{"compound": "IrF3", "space_group": "Fd-3m", "method": "r²SCAN", "volume [Å³ per atom]": 17.1, "observed": "IrF3 (R-3c): volume = 12.13 Å³/atom (diffraction)"}
{"compound": "Co2PdTe6", "space_group": "P-31m", "method": "r2SCAN+rVV10", "volume [Å³ per atom]": 23.1}
{"compound": "LaYFe2Si4", "space_group": "Pm, No. 6", "method": "r²SCAN", "volume [Å³ per atom]": 17.4}
{"compound": "ScRhIrSi2", "space_group": "I-4m2, No. 119", "method": "r²SCAN", "volume [Å³ per atom]": 15.5}
{"compound": "Ca2GeSi2", "space_group": "C2/m, No. 12", "method": "r²SCAN", "volume [Å³ per atom]": 22.6}
{"compound": "NaInGa2Br8", "space_group": "P-3, No. 147", "method": "r2SCAN+rVV10", "volume [Å³ per atom]": 31.2}
{"compound": "CaHgSi", "space_group": "Cmcm, No. 63", "method": "r²SCAN", "volume [Å³ per atom]": 23.2}
{"compound": "HfZn2Sn", "space_group": "P4/mmm, No. 123", "method": "r²SCAN", "volume [Å³ per atom]": 17.8}
{"compound": "YCu3Te3", "space_group": "R-3, No. 148", "method": "r²SCAN", "volume [Å³ per atom]": 23.9}
{"compound": "Hf2ZrNi4Ge2Si2", "space_group": "Immm, No. 71", "method": "r²SCAN", "volume [Å³ per atom]": 14.3}
{"compound": "AuIrF6", "space_group": "P-1, No. 2", "method": "r2SCAN+rVV10", "volume [Å³ per atom]": 13.6}
{"compound": "C13H6O4S5", "space_group": "Cm", "method": "r2SCAN+rVV10", "volume [Å³ per atom]": 12.9, "observed": "volume = 13.71 Å³/atom (293 K, diffraction)"}
{"compound": "La3SbAs2", "space_group": "Immm, No. 71", "method": "r2SCAN+rVV10", "volume [Å³ per atom]": 31.2}
{"compound": "Hf6FeRu5", "space_group": "Immm, No. 71", "method": "r²SCAN", "volume [Å³ per atom]": 16.7}
{"compound": "C10H15ClN4O2S", "space_group": "P-1", "method": "r2SCAN+rVV10", "volume [Å³ per atom]": 9.6}
{"compound": "Sr(PF6)Cl", "space_group": "R3m, No. 160", "method": "r²SCAN", "volume [Å³ per atom]": 15.8}